Compound  Space group  Case  Functional  Remark  Result  observed
cubic Cu₄AuU  F4̄3m, #216  +1.6% uniaxial strain along [001]  hybrid DFT (HSE06)  not the ground state  magnetization M 0.35 Bohr magnetons per atom  -
LaAuTiO4  P4/nmm  at 9 GPa  PET-OMAD-S (machine-learned potential)  -  atomic volume 12.4 A^3/atom  -
monoclinic Ga₂NiCo  Pm, #6  -  DFT-LDA  -  average DOS within approximately ±0.2 eV of the Fermi level 0.498 states/eV per atom; average Fermi velocity 4.172 10⁵ m/s  -
cubic Cu₃Nb  Fm3̄m, #225  -  PET-MAD-S 1.6 (machine-learned potential)  -  K_0 164 GPa  -
trigonal AlB₅N₆  P3m1, #156  at 6 GPa  GW (G0W0@PBE)  -  calculated E_g^dir 6.245 eV  -
orthorhombic NiCo₂  Pnma, #62  -  MACE-MPA-0 (machine-learned potential)  -  formation energy per atom 0.00 eV/atom  -
AlSr2NbO6  P4/mmm  -  MACE-MPA-0 (machine-learned potential)  -  K_0 158 GPa  -
U3Si  I4/mcm  +3.6% biaxial strain in the (100) plane  DFT (r2SCAN)  -  atomic volume 19.9 A^3/atom  unstrained U3Si (I4/mcm): volume 19.77 Å³/atom (diffraction)